Compound & Symmetry & System & Functional & Remark & Result & measured \\
\hline
YPdZnGe$_2$ & I$\bar{4}$m2 & neutral Zn-on-Pd antisite, 25 atoms per supercell & HSEsol & - & density of states within about 0.4 eV of the Fermi level 0.207 states/eV per atom & - \\
BaAgCrTe3 & P21/m & (010) surface, 8.5 Å film & HISS & doubtful: the k-points may have missed a band edge, or a crossing of bands & electron affinity 4.24 eV & - \\
(101) Ta$_4$PtNi surface & P4/mcc & thickness t = 7.8 Å & PET-OMat-S (machine-learned potential) & - & surface energy 2.46 J/m² & - \\
Pb2SeTe & Pmm2 & neutral Te interstitial, 32-atom cell & HLE17 & - & theoretical widest gap near the Fermi level 0.898 eV; theoretical gap between filled and empty levels 0.898 eV & undoped PbSe0.5Te0.5 (alloy, Fm-3m): band gap = 0.3 eV (300 K, optical gap) \\
LiH$_3$N$_3$C$_3$O$_3$Cl & R3m & Br at the Cl position, on 1 of 4 sublattice sites & r2SCAN+D3(BJ) & doubtful: it relaxed to a cell whose proportions differ from the given one's by over 8% & theoretical widest gap near the Fermi level 5.109 eV; theoretical gap between filled and empty levels 5.109 eV & - \\
Ti4Pd2SiGe3 & Amm2 & - & LDA & - & volume 14.9 Å³ per atom & - \\
Ba$_5$AuAg$_4$ & P4/mmm & neutral Ba-site vacancy (site 1 of 3), 40 atoms per supercell & PBEsol & - & density of states within about 0.4 eV of the Fermi level 0.761 states/eV per atom & - \\
KNaZnO$_2$ & C2/c & - & PBEsol & - & formation energy -1.38 eV per atom & - \\